crystal, symmetry, observed, method, remark, result
Gd2MnOs3, P63/mmc, -, r2SCAN meta-GGA, -, "maximum local moment m_max 7.18 μB; μ0M 1.16 T; magnitude of the spin polarisation P at the Fermi energy 38 %; lowest energy among non-FM spin configurations, referenced to FM -65 meV per magnetic atom"
U3Si2C, P4/mbm, -, r2SCAN meta-GGA, -, "maximum local moment m_max 2.14 μB; μ0M 0.00 T; magnitude of the spin polarisation P at the Fermi energy 0.0 %; lowest energy among non-FM spin configurations, referenced to FM -29 meV per magnetic atom"
double perovskite MoMnBa2O6, Fm-3m, "ordered moment 3.87 μB (for Mn, 1.5 K, neutron powder diffraction)", DFT (PBE), -, "maximum local moment m_max 4.01 μB; μ0M 0.00 T; lowest energy among non-FM spin configurations, referenced to FM -26 meV per magnetic atom"
ordered Cd0.5Zn0.5Cr2S4, F-43m, -, r2SCAN meta-GGA, -, "maximum local moment m_max 2.78 μB; μ0M 0.54 T; lowest energy among non-FM spin configurations, referenced to FM 1 meV per magnetic atom"
Hg4Sc3C, Immm, -, r2SCAN meta-GGA, -, "maximum local moment m_max 0.24 μB; μ0M 0.08 T; magnitude of the spin polarisation P at the Fermi energy 19 %; lowest energy among non-FM spin configurations, referenced to FM 1 meV per magnetic atom"
IrCrO4, Cmmm, -, r2SCAN+U, the magnetic order is undecided, "maximum local moment m_max 2.21 μB; μ0M 0.31 T; magnitude of the spin polarisation P at the Fermi energy 1 %; lowest energy among non-FM spin configurations, referenced to FM 3.1 meV per magnetic atom"
Fe2MnMgAs2, P4mm, -, r2SCAN meta-GGA, -, "maximum local moment m_max 4.09 μB; μ0M 0.13 T; magnitude of the spin polarisation P at the Fermi energy 62 %; lowest energy among non-FM spin configurations, referenced to FM -122 meV per magnetic atom"
Ni5Cr2O8, Immm, -, r2SCAN+U, -, "maximum local moment m_max 2.53 μB; μ0M 0.16 T; lowest energy among non-FM spin configurations, referenced to FM -70 meV per magnetic atom"
TcCr2MnO6, R3, -, r2SCAN+U, -, "maximum local moment m_max 4.07 μB; μ0M 0.89 T; lowest energy among non-FM spin configurations, referenced to FM -97.1 meV per magnetic atom"
VZrCsF7, Cmcm, -, r2SCAN meta-GGA, -, "maximum local moment m_max 2.27 μB; μ0M 0.00 T; lowest energy among non-FM spin configurations, referenced to FM -1 meV per magnetic atom"
MnBeP, Pnma, -, r2SCAN meta-GGA, -, "maximum local moment m_max 3.44 μB; μ0M 0.00 T; magnitude of the spin polarisation P at the Fermi energy 0.0 %; lowest energy among non-FM spin configurations, referenced to FM -26 meV per magnetic atom"
CrCoO4, Cmcm, -, DFT (PBE), -, "maximum local moment m_max 2.30 μB; μ0M 0.00 T; magnitude of the spin polarisation P at the Fermi energy 0.0 %; lowest energy among non-FM spin configurations, referenced to FM -7 meV per magnetic atom"